Calculated properties

InSc2YN4 (space group #12) was studied in PET-MAD-S 1.6+D3(BJ) (machine-learned potential), where its Hill shear modulus equals 123.5 GPa and its Young's modulus (Voigt–Reuss–Hill average) equals 301.1 GPa.
Cd4SeS2Te (space group #25) was studied in DFT (PBEsol), where its bulk modulus B0 equals 54 GPa.
The neutral N vacancy (V_N) (next to 2 Ge and 1 Si) in Ge3Si3N8 (space group #146) (relative to the pure elements, supercell of 28 atoms) was studied in MS2 (remark: doubtful: it includes the strain energy of another functional's geometry), where its energy of formation equals 3.21 eV.
The neutral O vacancy (V_O) (4-fold site) in NbHf3O8 (space group #121) (relative to the pure elements, supercell of 24 atoms) was studied in SevenNet-0 (machine-learned potential), where its energy of formation equals 5.14 eV.
The (10-10) facet of CoGe2 (space group #164) (5.3-Å-thick slab) was studied in DFT (PBE) (remark: doubtful), where its total magnetic moment per atom equals 0.23 Bohr magnetons per atom.
Within DFT (PBE), a Sb-for-Pb substitution (Sb_Pb) in a sheet of PbBr2 (doped with 25% antimony) is found to have a conduction band minimum below the vacuum level of 4.80 eV.
Within DFT (r2SCAN), the neutral Ir vacancy (V_Ir) in Ir3LaGe2 (space group #191) (periodic cell with 36 atoms) is found to have a DOS within ~0.4 eV of EF of 0.374 states/eV per atom.
Within DFT (PBEsol), a Si-for-Ga substitution (Si_Ga) in GaN (doped with 5.56% silicon) is found to have a calculated widest gap in the density of states around EF of 1.919 eV and a calculated E_LUMO − E_HOMO of 0.000 eV. When undoped GaN (P63mc) is measured, the band gap is 3.45 eV (298 K, direct).
Within PBE+D3, a sheet of Bi3Se4 (space group R-3m) (2 layers) is found to have a DOS within ~0.2 eV of EF of 0.361 states/eV per atom.
Within DFT (PBEsol), La2Sb (space group I4/mmm) is found to have a formation energy per atom of -0.93 eV per atom. In experiments on La2Sb (I4/mmm), the formation enthalpy is -293.8 kJ/mol, or -1.015 eV/atom (300 K, direct-reaction isoperibol calorimetry).
beta-Sn (space group #141) was studied in DFT (PBE), where its DOS within ~0.2 eV of EF equals 0.502 states/eV per atom and its average Fermi velocity equals 12.39 10⁵ m/s.
A Sb-for-S substitution (Sb_S) (site 2 of 3) in ZnCd5S5Se (space group #3) (1 of 10 replaced) was studied in PBE+D3 (remark: doubtful), where its net spin magnetic moment per cell equals 0.332 μB and its maximum spin magnetic moment on a single atom equals 0.082 μB.
Within DFT (PBE), L11 CuNi is found to have a DOS within ~0.2 eV of EF of 0.855 states/eV per atom and an average Fermi velocity of 3.495 10⁵ m/s.
A F-for-O substitution (F_O) in ReBaO3 (space group #221) (1 of 24 replaced) was studied in DFT (r2SCAN), where its lattice parameter along the a axis equals 4.046 Å, its avg. dopant–NN distance (2 neighbors) equals 2.165 Å and its relative variation of the volume per atom equals 0.938 %.
Within hybrid DFT (HSE06), the (0001) facet of beta-Si3N4 (space group #176) (5.8-Å-thick slab) is found to have a calculated Eg of 3.66 eV. In experiments on bulk Si3N4 (amorphous), the band gap is 5.0 eV (stoichiometric).
Within DFT (PBEsol), In4P3Sb (space group #215) is found to have a Vickers hardness predicted by an empirical model of 4.092 GPa, an isotropic aggregate VP of 4.313 km/s, a polycrystalline transverse sound velocity of 2.311 km/s and a θD^el of 254.3 K.
The (100) facet of GaTiSb (space group #43) (5.3-Å-thick slab) was studied in DFT (PBEsol), where its vacuum work function equals 4.46 eV.
Na4H3F (space group #221) was studied in rev-vdW-DF2, where its calculated Eg equals 3.54 eV.
Within vdW-DF-C09, a B-for-Si substitution (B_Si) in Si2GeO6 (space group #5) (1 of 8 replaced) is found to have a net spin magnetic moment per cell of 1 μB and a maximum spin magnetic moment on a single atom of 0.240 μB.
The (110) facet of CsCl-type AlRu (4.2-Å-thick slab) was studied in DFT (PBEsol), where its surface energy per unit area equals 2.64 J/m2.
Within PET-OMat-S (machine-learned potential), the (100) facet of MnP-type NiGe (10.6-Å-thick slab) is found to have a surface energy per unit area of 1.63 J/m2.
A neutral O interstitial in Al2Pd3 (space group I4/mmm) (25-atom cell) was studied in DFT (r2SCAN), where its DOS within ~0.4 eV of EF equals 0.310 states/eV per atom.
The (110) facet of TiCs2Cl4Br2 (space group #44) (18.0-Å-thick slab) was studied in revTPSS, where its calculated Eg equals 1.87 eV.
Within DFT (PBE), a film, in (10-10) orientation, of CrSb (thickness ≈ 10 Å, P substituted for the outermost Sb) is found to have a DOS within ~0.2 eV of EF of 0.603 states/eV per atom, a spin polarisation near the Fermi level of 45.48 % and a maximum spin magnetic moment on a single atom of 3.070 μB.